Computed values

Within TPSS, TaNb3VN5 (R3m) (at 6 GPa) is found to have an electronic density of states near the Fermi level (within about 0.2 eV) of 0.526 states/eV per atom.
cubic Cs₃Sb (+2.4% (110) biaxial strain) was studied in PET-OMAD-S (machine-learned potential), where its lowest Γ-point phonon frequency excluding acoustic modes (imaginary reported as negative) equals 38.14 cm⁻¹.
Within DFT (PBEsol), Sn1 Te1 (P6₃/mmc) (wurtzite input cell) is found to have a relative energy (rocksalt phase = 0) of 174.7 meV/atom.
Within PET-OMat-S (machine-learned potential), Ag2 As2 Cd1 Hg1 S6 (P1) is found to have a ΔE_f of -0.2 eV/atom.
Li3TaO4 (Pmn21) (+1% uniaxial strain along [001]) was studied in hybrid DFT (HSE06), where its computed minimum direct energy gap equals 7.226 eV. When unstrained Li3TaO4 (alloy, Fm-3m) is measured, the smallest direct gap is 4.95 eV (diffuse reflectance).
Within hybrid DFT (HSE06), chalcopyrite MgSiN₂ (I-42d) (uniaxially strained by -1.6% along [001]) is found to have a computed minimum direct energy gap of 4.922 eV. When MgSiN2 (Pna21) is measured, the smallest direct gap is 6.35 eV (film, optical transmittance).
ordered Hf₀.₃₇₅Ti₀.₆₂₅N (P4/mmm) was studied in DFT (PBE), where its computed electronic band gap equals 0.0 eV.
Within rev-vdW-DF2, a two-dimensional crystal of Pb1 Se1 is found to have an electron affinity χ of 3.3 eV.
Al2 Hf1 O6 Sr1 (R32) (8 GPa) was studied in rVV10, where its CBM effective mass equals 0.70 m0.
Bi1 Ge2 Sb1 Te5 (P1) was studied in hybrid DFT (HSE06) (remark: doubtful: the k-points may have missed a band edge, or a crossing of bands), where its computed electronic band gap equals 0.5 eV.
Within PET-OMat-S (machine-learned potential), Cd1 Fe2 O4 (I4₁/amd) (remark: doubtful) is found to have a Hill shear modulus of 47.99 GPa, a VRH Young's modulus of 130.0 GPa, a Poisson's ratio (Hill) of 0.354, a polycrystalline P-wave velocity of 6.186 km s⁻¹, a v_t (polycrystal) of 2.940 km s⁻¹ and a Debye temperature from elastic wave velocities of 426.4 K.
ordered W₀.₅Mo₀.₅ (Ama2) was studied in DFT-LDA (remark: doubtful: it includes the strain energy of another functional's geometry), where its ΔE_f equals 0.1 eV/atom.
Within DFT (PBE), Ta4NiC3 (P63/mmc) is found to have a largest atomic spin magnetic moment of 0.000 Bohr magnetons.
Within PET-OMAD-S (machine-learned potential), ZrNbSi2 (Pmmm) is found to have a lowest Γ-point phonon frequency excluding acoustic modes (imaginary reported as negative) of -86.73 cm⁻¹.
Al1 Fe2 Mo1 (Fm-3m) was studied in DFT (PBE), where its electronic density of states near the Fermi level (within about 0.2 eV) equals 0.876 states/eV per atom, its mean magnitude of the group velocity on the Fermi surface equals 1.887 10⁵ m/s, its spin polarization near the Fermi level equals 83.95 % and its largest atomic spin magnetic moment equals 0.463 Bohr magnetons.
Within r2SCAN+rVV10, O2 Sn1 Zn1 (P4mm) is found to have a computed minimum direct energy gap of 1.998 eV.
Within DFT-LDA, theta-CuGa2 (P4/mmm) (+1.5% uniaxial strain along [110]) is found to have an electronic density of states near the Fermi level (within about 0.2 eV) of 0.245 states/eV per atom, a mean magnitude of the group velocity on the Fermi surface of 11.30 10⁵ m/s, an E_strained − E_unstrained of 1.509 meV/atom and a stress along the uniaxial loading direction (positive for tension) of 2.148 GPa.
Al1 O3 Y1 (R3) was studied in DFT (PBEsol), where its computed minimum direct energy gap equals 4.036 eV.
Within DFT (PBE), B1 V1 (Fm-3m) is found to have a theoretical density of 5.230 g cm⁻³, a mean nearest-neighbor separation of 2.140 angstrom, a lattice parameter along the a axis of 4.281 angstrom and an average B-site bond length (6 nearest neighbors) of 2.140 angstrom. In experiments on B1 V1 (Cmcm), the density is 5.6 g/cm³.
Within DFT (PBEsol), Er1 Sb1 (Fm-3m) (in the unit cell of ErAs) (remark: doubtful: the run may have ended in a false, metastable or unconverged electronic or spin state) is found to have an electronic density of states near the Fermi level (within about 0.2 eV) of 8.361 states/eV per atom, a mean magnitude of the group velocity on the Fermi surface of 0.397 10⁵ m/s, a spin polarization near the Fermi level of -95.20 % and a largest atomic spin magnetic moment of 2.561 Bohr magnetons. In the lab, unstrained Er1 Sb1 (rock salt) shows an ordered moment of 7 μB (for Er).
As2 Mo1 (C2/m) (sheared by +1.8% between the [001] and [010] axes) was studied in DFT-LDA, where its computed electronic band gap equals 0.0 eV. As measured, unstrained As2 Mo1 (C2/m) has a band gap of 0 eV (a metal, no gap).
C3 Hf3 N4 Nb4 (Cm) (uniaxially strained by -1% along [010]) was studied in DFT (r2SCAN), where its volume equals 11 Å^3/atom.
Cs1 Lu2 Rb1 Se4 (P-1) (ordered C2/m structure) was studied in DFT (PBE), where its computed electronic band gap equals 2.0 eV.
Ca1 Ge1 Hg1 Sb2 (P-6m2) (-0.8% (0001) biaxial strain) was studied in DFT (r2SCAN), where its lattice strain Δd/d_0 of the (0001) planes equals 1.128 %.